DFT results

## B2 Nb1 W1 (Amm2, No. 38)
PBEsol, Reuss's bound at 300 K results
Reuss lower bound on the bulk modulus at T = 300 K from GGA-PBEsol: 308 GPa

## La2 Sb3 Sr2 (I2_13, No. 199)
PBEsol, Reuss's bound at 300 K results
Reuss lower bound on the bulk modulus at T = 300 K from GGA-PBEsol: 44.7 GPa

## Y2RhB6 (Pmma)
PBEsol, Reuss's bound at 300 K results
Reuss lower bound on the bulk modulus at T = 300 K from GGA-PBEsol: 192.3 GPa

## B2 Be1 Ir5 Mg2 (P4/mbm, No. 127)
PBEsol, Reuss's bound at 300 K results
Reuss lower bound on the bulk modulus at T = 300 K from GGA-PBEsol: 231.4 GPa

## Cd3 Tb1 (P6_3/mmc, No. 194)
PBEsol, Reuss's bound at 300 K results
Reuss lower bound on the bulk modulus at T = 300 K from GGA-PBEsol: 62.7 GPa

## Al1 Zn2 (Cmmm, No. 65)
PBEsol, Reuss's bound at 300 K results
Reuss lower bound on the bulk modulus at T = 300 K from GGA-PBEsol: 78 GPa

## rocksalt ZrN (Fm-3m, No. 225)
PBEsol, Reuss's bound at 300 K results
Reuss lower bound on the bulk modulus at T = 300 K from GGA-PBEsol: 260.1 GPa
experiment: bulk modulus = 248 GPa

## Al1 La1 O4 Sr1 (I4mm, No. 107)
PBEsol, Reuss's bound at 300 K results
Reuss lower bound on the bulk modulus at T = 300 K from GGA-PBEsol: 151 GPa

## B2 Mo1 Ni1 (Pnma, No. 62)
PBEsol, Reuss's bound at 300 K results
Reuss lower bound on the bulk modulus at T = 300 K from GGA-PBEsol: 297.6 GPa

## Hg4 Pd2 Pr1 Tl3 (Amm2, No. 38)
PBEsol, Reuss's bound at 300 K results
Reuss lower bound on the bulk modulus at T = 300 K from GGA-PBEsol: 57.3 GPa

## filled skutterudite YRu4P12
PBEsol, Reuss's bound at 300 K results
Reuss lower bound on the bulk modulus at T = 300 K from GGA-PBEsol: 173.8 GPa
experiment: bulk modulus = 183 GPa (filled skutterudite)

## La2Al2I (P63/mmc)
PBEsol, Reuss's bound at 300 K results
Reuss lower bound on the bulk modulus at T = 300 K from GGA-PBEsol: 51 GPa

## Sb2 Ta1 (C2/m, No. 12)
PBEsol, Reuss's bound at 300 K results
Reuss lower bound on the bulk modulus at T = 300 K from GGA-PBEsol: 108 GPa
experiment: bulk modulus = 131.2 GPa (monoclinic, third-order Birch-Murnaghan fit, high-pressure synchrotron XRD)

## C2 Zr3 (C2/c, No. 15)
PBEsol, Reuss's bound at 300 K results
Reuss lower bound on the bulk modulus at T = 300 K from GGA-PBEsol: 161.6 GPa

## DyCu4In (F-43m)
PBEsol, Reuss's bound at 300 K results
Reuss lower bound on the bulk modulus at T = 300 K from GGA-PBEsol: 114.1 GPa

## TbNiAl (P-62m)
PBEsol, Reuss's bound at 300 K results
Reuss lower bound on the bulk modulus at T = 300 K from GGA-PBEsol: 95.3 GPa

## Sb1 Y1 Zr1 (I4/mmm, No. 139)
PBEsol, Reuss's bound at 300 K results
Reuss lower bound on the bulk modulus at T = 300 K from GGA-PBEsol: 84.7 GPa

## PdAs2 (Pnnm)
PBEsol, Reuss's bound at 300 K results
Reuss lower bound on the bulk modulus at T = 300 K from GGA-PBEsol: 118 GPa

## Ac1 P3 Pd5 (Cmcm, No. 63)
PBEsol, Reuss's bound at 300 K results
Reuss lower bound on the bulk modulus at T = 300 K from GGA-PBEsol: 142.7 GPa

## H-phase Ti2CS
PBEsol, Reuss's bound at 300 K results
Reuss lower bound on the bulk modulus at T = 300 K from GGA-PBEsol: 188 GPa
experiment: bulk modulus = 140 GPa (hexagonal MAX phase, polycrystal, 298 K, sound velocities)

## As1 B2 Mg2 Pd1 Rh4 (P4/mbm, No. 127)
PBEsol, Reuss's bound at 300 K results
Reuss lower bound on the bulk modulus at T = 300 K from GGA-PBEsol: 174.9 GPa

## zinc-blende CdSe (F-43m)
PBEsol, Reuss's bound at 300 K results
Reuss lower bound on the bulk modulus at T = 300 K from GGA-PBEsol: 51 GPa
experiment: CdSe (P63mc): bulk modulus = 53 GPa

## Ac1 Bi2 Li3 (P-3m1, No. 164)
PBEsol, Reuss's bound at 300 K results
Reuss lower bound on the bulk modulus at T = 300 K from GGA-PBEsol: 35 GPa

## Au1 Li6 Zn1 (Fm-3m, No. 225)
PBEsol, Reuss's bound at 300 K results
Reuss lower bound on the bulk modulus at T = 300 K from GGA-PBEsol: 25.6 GPa

## Cu1 P2 Si2 (I4_1/amd, No. 141)
PBEsol, Reuss's bound at 300 K results
Reuss lower bound on the bulk modulus at T = 300 K from GGA-PBEsol: 97.4 GPa

## MgPd6BBi (F-43m)
PBEsol, Reuss's bound at 300 K results
Reuss lower bound on the bulk modulus at T = 300 K from GGA-PBEsol: 144.3 GPa

## zircon-type NbBO4
PBEsol, Reuss's bound at 300 K results
Reuss lower bound on the bulk modulus at T = 300 K from GGA-PBEsol: 257 GPa

## Ga6 P8 Y1 Zn2 (R-3m, No. 166)
PBEsol, Reuss's bound at 300 K results
Reuss lower bound on the bulk modulus at T = 300 K from GGA-PBEsol: 79.9 GPa

## Cd12 Hg2 La2 Zn3 (C2/m, No. 12)
PBEsol, Reuss's bound at 300 K results
Reuss lower bound on the bulk modulus at T = 300 K from GGA-PBEsol: 64.3 GPa

## Cu1 Ga1 Ge2 P4 (I-4, No. 82)
PBEsol, Reuss's bound at 300 K results
Reuss lower bound on the bulk modulus at T = 300 K from GGA-PBEsol: 86.9 GPa

## Al1 Sb3 Zr5 (P6_3/mcm, No. 193)
PBEsol, Reuss's bound at 300 K results
Reuss lower bound on the bulk modulus at T = 300 K from GGA-PBEsol: 117.5 GPa

## Li1 N4 Ti3 (Cmmm, No. 65)
PBEsol, Reuss's bound at 300 K results
Reuss lower bound on the bulk modulus at T = 300 K from GGA-PBEsol: 231 GPa